When an In_i^{×} center in In2AgAu9 [P4/mmm] (24-atom supercell) is calculated with r²SCAN, the density of states within about 0.4 eV of the Fermi energy is 0.302 states/eV per atom.
When a (100)-oriented surface of Mo3W2Nb [Cmmm] (d_slab = 9.0 Å) is calculated with PET-OMAD-S (machine-learned potential), the surface formation energy is 3.04 J/m2.
When a (110)-oriented surface of AlCo2Ir [P4/mmm] (d_slab = 9.2 Å) is calculated with MACE-MPA-0 (machine-learned potential), the surface formation energy is 2.18 J/m2.
When VTa4Si [Amm2] is calculated with PBEsol, the computed VBM–CBM gap is 0.00 eV.
When rutile WO2 [P42/mnm] is calculated with r²SCAN, the cell parameter a is 4.981 Å, the c is 2.681 Å, the ρ is 10.77 g/cm^3, the avg. NN distance r_NN is 1.971 Å and the mean separation ⟨d⟩ between tungsten and its 6 closest neighbors is 2.024 Å. When WO2 (monoclinic, P21/c) is measured, the density is 10.8 g/cm³ (298 K).
We ran r2SCAN+SOC on a Sb_Sc center in ZrScS [P4/nmm] (substitution level 1/8) and found that its density of states within about 0.4 eV of the Fermi energy is 0.625 states/eV per atom.
When a sheet of HfTeSe4 [P2/m] (2 layers) is calculated with r2SCAN+D3(BJ), the electron affinity χ is 4.60 eV.
We ran MACE-MPA-0 (machine-learned potential) on PdCu4O8 [F-43m] and found that its E_form is -0.36 eV atom⁻¹.
When a neutral Li interstitial in Li2BaMnV2O8 [P-3] (42-atom cell) is calculated with r²SCAN, the cell spin magnetic moment is 16 Bohr magnetons and the highest spin moment of any atom is 4.270 Bohr magnetons.
We ran EV93 on a (100)-oriented surface of RbCl3 [P-1] (d_slab = 11.0 Å) and found that its electron affinity χ is 4.17 eV.
We ran r2SCANh on Hf substituting for Ni in wolframite-type NiMoO4 [P2/c] (1 in 4) (remark: not the ground state; doubtful) and found that its computed maximum bandgap in the neighbourhood of the Fermi energy is 1.519 eV, its computed energy gap between occupied and unoccupied states is 0.000 eV, its cell spin magnetic moment is 4 Bohr magnetons and its highest spin moment of any atom is 1.663 Bohr magnetons. Experimentally, undoped NiMoO4 (P2/c) has a band gap of 1.7 eV (polycrystal, 295 K, optical reflectance edge).
We ran optB88-vdW on a sheet of PdTeI2 [P21/m] (1 layer) and found that its electron affinity χ is 5.45 eV.